Calculated properties

rhombohedral Mo6W (R-3m, rhombohedral) was studied in DFT (PBEsol), where its stiffness matrix element C33 equals 431.5 GPa, its stiffness matrix element C44 equals 141.4 GPa, its ν_VRH equals 0.307, its polycrystalline longitudinal sound velocity equals 6.233 km s⁻¹, its vt (polycrystal) equals 3.289 km s⁻¹ and its elastic-constant Debye temperature TD equals 440.2 K.
tetragonal Al2V2Zr (P4/mbm, tetragonal) was studied in HSE06 hybrid DFT (remark: without LO-TO splitting), where its maximum zone-center phonon frequency (no LO-TO splitting) equals 467 cm^-1.
Within WC, trigonal ScHgRbF6 (P312, trigonal) (remark: doubtful: it includes the strain energy of another functional's geometry) is found to have a ΔEf of -2.84 eV atom⁻¹.
Within DFT (PBEsol), SrPb5Te6 (C2/m) (on the lattice of SrSn5Te6) (remark: doubtful) is found to have a mean clamped-ion dielectric constant of 22.50 and an isotropically averaged refractive index n(λ → ∞) of 4.744.
Within DFT (PBEsol), tetragonal GaCu2SbSe4 (I-42m, tetragonal) is found to have a ΔEf of -0.22 eV atom⁻¹.
trigonal PtCsO6I (P312, trigonal) was studied in DFT (PBEsol) (remark: without LO-TO splitting), where its maximum zone-center phonon frequency (no LO-TO splitting) equals 640 cm^-1.
Al5N2P2As (R3m) was studied in PET-OMat-S (machine-learned potential), where its ΔEf equals -0.58 eV atom⁻¹.
hexagonal Al3RhSc3Si2 (P-62m, hexagonal) was studied in rSCAN (remark: doubtful: it includes the strain energy of another functional's geometry), where its ΔEf equals -0.93 eV atom⁻¹.
Within r2SCAN meta-GGA, tetragonal Si5C3 (I-42m, tetragonal) (+3% uniaxial strain along [001], other dimensions held) is found to have an average nearest-neighbor distance of 1.986 Å, a shortest C–neighbor distance in the first coordination shell of 1.938 Å and a maximum first-shell C–neighbour separation r_max of 1.981 Å.
Within DFT-LDA, tetragonal Al2CuMo (P4/mmm, tetragonal) is found to have a vt (polycrystal) of 3.559 km s⁻¹ and an elastic-constant Debye temperature TD of 496.5 K.
tetragonal Cu2ScYO2Te2 (P4mm, tetragonal) (on the lattice of YScCu2O2Se2) was studied in r²SCAN+D3(BJ)-ATM, where its static relative permittivity equals 17.1.
Within DFT (PBEsol), hexagonal In3AsO4 (P6_3, hexagonal) (remark: doubtful) is found to have a mean clamped-ion dielectric constant of 7.660 and an isotropically averaged refractive index n(λ → ∞) of 2.768.
monoclinic In3Zn3As2PTe3 (Cm, monoclinic) was studied in HISS, where its mean atomic volume equals 27.7 A^3/atom.
Within DFT (PBEsol), Zn2Al3InO8 (R-3m) is found to have a lowest optical phonon frequency at Γ (imaginary shown as negative) of 134.2 cm^-1, a mean clamped-ion dielectric constant of 3.814, an isotropically averaged refractive index n(λ → ∞) of 1.953 and an optical birefringence (extraordinary minus ordinary) of 0.085.
LaSeO3F (P-1) was studied in SevenNet-l3i5+D3(BJ) (machine-learned potential), where its mean atomic volume equals 19.2 A^3/atom.
Within r2SCAN meta-GGA, trigonal AlMo2 (P-3m1, trigonal) is found to have a phonon-limited basal-plane resistivity at room temperature of 12.20 micro-ohm cm, a 300 K lattice-scattering resistivity along c of 18.70 micro-ohm cm, an e-ph coupling constant of 0.460 and a conduction-electron mean free path at room temperature of 7.644 nm.
Within HSE06 hybrid DFT, rhombohedral FeW3 (R-3m, rhombohedral) is found to have a ΔEf of 0.25 eV atom⁻¹.
cubic boron nitride (BN) (F-43m, cubic) (+2% uniaxial strain along [001]) was studied in r²SCAN+D3(BJ), where its mean atomic volume equals 5.9 A^3/atom. Experiment gives unstrained BN (F-43m) a volume of 5.91 Å³/atom (diffraction).
trigonal SnAl2Rh2 (P-3m1, trigonal) (on the lattice of Rh2In2Sn) was studied in HSE06 hybrid DFT, where its density of states N(E) averaged over approximately EF ± 0.2 eV equals 0.373 states/eV per atom.
hexagonal GaAlAg3Sr (P6_3/mmc, hexagonal) was studied in DFT-LDA (remark: doubtful), where its density of states N(E) averaged over approximately EF ± 0.4 eV equals 0.438 states/eV per atom.
rhombohedral VTa2WC3 (R3m, rhombohedral) was studied in r²SCAN+D3(BJ), where its ΔEf equals -0.50 eV atom⁻¹.
Within HSE06 hybrid DFT, tetragonal GaCuCl4 (I-4, tetragonal) (+2% biaxial strain in the (001) plane) is found to have a calculated smallest valence-to-conduction band gap at the same k-point of 3.916 eV.
orthorhombic InCs2As (Amm2, orthorhombic) was studied in PET-MAD-S 1.6 (machine-learned potential) (remark: without LO-TO splitting), where its maximum zone-center phonon frequency (no LO-TO splitting) equals 171 cm^-1.
Within r2SCAN meta-GGA, ZnSiN2 (I-42d) (+1.2% biaxial strain in the (001) plane) is found to have an isotropic average of the lattice thermal conductivity tensor at room temperature of 45.49 W/(m·K), a κL (⊥ c, 300 K) of 44.31 W/(m·K), a c-axis phonon thermal conductivity κph at room temperature of 47.84 W/(m·K) and a directionally averaged lattice thermal conductivity at room temperature without isotope scattering of 47.48 W/(m·K).
Within HSE06 hybrid DFT, rhombohedral Ni2YGe (R-3m, rhombohedral) is found to have a calculated band-gap energy of 0.00 eV.
monoclinic strontium orthogermanate (Sr2GeO4) (P2_1/m, monoclinic) (at 4 GPa) was studied in G0W0+BSE, where its exciton binding energy (lowest direct state) equals 0.800 eV, its first bright exciton energy EX equals 5.471 eV and its real part of the complex refractive index at 589 nm with excitonic effects equals 1.814.
orthorhombic LuAt3 (Cmcm, orthorhombic) (on the lattice of LaAt3) was studied in HSE06+D3(BJ) (remark: without LO-TO splitting), where its maximum zone-center phonon frequency (no LO-TO splitting) equals 120 cm^-1.
Within MACE-MPA-0 (machine-learned potential), GeGa2O4 (Ama2) (+1% biaxial strain in the (010) plane) is found to have a mean atomic volume of 15.6 A^3/atom.
Within r²SCAN+rVV10, monoclinic V2ZrS5Se (Cm, monoclinic) is found to have an average nearest-neighbor distance at the 6-coordinate V site of 2.407 Å.
trigonal Sn5Si2C (P3m1, trigonal) was studied in r²SCAN+SOC, where its mean atomic volume equals 26.2 A^3/atom.
Within DFT (PBEsol), Co4Al3GaGe4 (I4mm) is found to have an incompressibility of 135 GPa.
Within r2SCAN meta-GGA, CaPbWO6 (P312) is found to have an electron effective mass of 0.53 m0.